Formula & Symmetry & Case & Method & Average volume per atom [Å³ per atom] & experiment \\
\hline
monoclinic Nb$_5$VMo$_2$ & #5 & - & PET-OMat-S (machine-learned potential) & 17 & - \\
cristobalite-type germanium dioxide & #92 & +2.25% uniaxial strain along [100] & DFT-PBEsol & 15 & unstrained GeO2 (P42/mnm): volume = 9.21 Å³/atom (diffraction) \\
orthorhombic Ag$_3$Y$_6$Al$_2$In & #71 & - & PET-OMat-S (machine-learned potential) & 25 & - \\
cubic SrHfF$_6$ & #225 & started as Fm-3m & DFT (r2SCAN) & 22 & SrHfF6 (P21/c): volume = 15.94 Å³/atom (293 K, diffraction) \\
trigonal BaLaCd$_2$Zn$_2$ & #164 & - & optB88-vdW & 28 & - \\
tetragonal LaBi$_2$O$_4$Br & #123 & +1.6% uniaxial strain along [100] & r2SCAN+D3(BJ)-ATM & 18 & - \\
rhombohedral strontium nitride fluoride & #166 & - & DFT-PBEsol & 18 & - \\
LaBiO4 & I41/a & - & DFT-PBEsol & 15 & - \\
tetragonal VCrNi$_8$ & #83 & -2.4% biaxial strain in the (001) plane & DFT-PBEsol & 10 & - \\
MgC2 & P42/mnm & +1.6% biaxial strain in the (110) plane & DFT (LDA) & 13 & - \\
tetragonal SrIrAl$_4$Si$_2$ & #123 & - & r2SCAN-L & 18 & - \\
cubic HfVF$_6$ & #225 & - & DFT (r2SCAN) & 17 & volume = 16.25 Å³/atom (diffraction) \\